{"formula": "Cu4AgIr", "sg": "Pm, no. 6", "xc": "DFT-PBEsol", "theoretical density [g cm⁻³]": 12.04, "average nearest-neighbor distance [angstrom]": 2.547, "a [angstrom]": 4.449, "b lattice parameter [angstrom]": 2.677, "c [angstrom]": 6.441, "conventional unit cell angle β [°]": 94.89}
{"formula": "ZrSi3O8", "sg": "C2, no. 5", "xc": "DFT-PBEsol", "theoretical density [g cm⁻³]": 2.358, "average nearest-neighbor distance [angstrom]": 1.649, "a [angstrom]": 7.452, "b lattice parameter [angstrom]": 7.618, "c [angstrom]": 7.528, "conventional unit cell angle β [°]": 90.08}
{"formula": "In3GaN2As2", "sg": "R3m", "xc": "DFT-PBE", "theoretical density [g cm⁻³]": 5.850, "average nearest-neighbor distance [angstrom]": 2.283, "a [angstrom]": 3.862, "c [angstrom]": 78.04, "average of the 4 shortest interatomic distances from the N site [angstrom]": 2.256}
{"formula": "ZrSiO4 (zirconium silicate)", "sg": "P-4m2, no. 115", "xc": "DFT-PBEsol", "theoretical density [g cm⁻³]": 5.080, "average nearest-neighbor distance [angstrom]": 1.882, "a [angstrom]": 3.318, "c [angstrom]": 5.444, "average of the 4 shortest interatomic distances from the Si site [angstrom]": 1.817, "measured": "ZrSiO4 (phase not stated): density 4.7 g/cm³"}
{"formula": "rock-salt indium nitride", "sg": "Fm-3m, no. 225", "xc": "DFT-PBE", "theoretical density [g cm⁻³]": 8.197, "average nearest-neighbor distance [angstrom]": 2.354, "a [angstrom]": 4.708, "average of the 6 shortest interatomic distances from the N site [angstrom]": 2.354, "measured": "InN (P63mc): density 6.88 g/cm³"}
{"formula": "LuLaF6", "sg": "P2/m, no. 10", "xc": "DFT-PBEsol", "theoretical density [g cm⁻³]": 5.693, "a [angstrom]": 4.465, "conventional unit cell angle β [°]": 90.29, "average of the 8 shortest interatomic distances from the La site [angstrom]": 2.384}
{"formula": "ordered GaP0.5As0.5", "sg": "Ima2, no. 46", "xc": "DFT-PBEsol", "theoretical density [g cm⁻³]": 4.774, "average nearest-neighbor distance [angstrom]": 2.381, "a [angstrom]": 7.844, "b lattice parameter [angstrom]": 7.846, "c [angstrom]": 11.09}
{"formula": "VLiRb2S4", "sg": "Fddd, no. 70", "xc": "DFT-r2SCAN", "theoretical density [g cm⁻³]": 2.632, "average nearest-neighbor distance [angstrom]": 2.502, "a [angstrom]": 5.830, "b lattice parameter [angstrom]": 13.23, "c [angstrom]": 23.36, "average of the 8 shortest interatomic distances from the Rb site [angstrom]": 3.552, "measured": "a = 5.813, b = 13.083, c = 23.164 Å (X-ray diffraction, on the paper's own axes)"}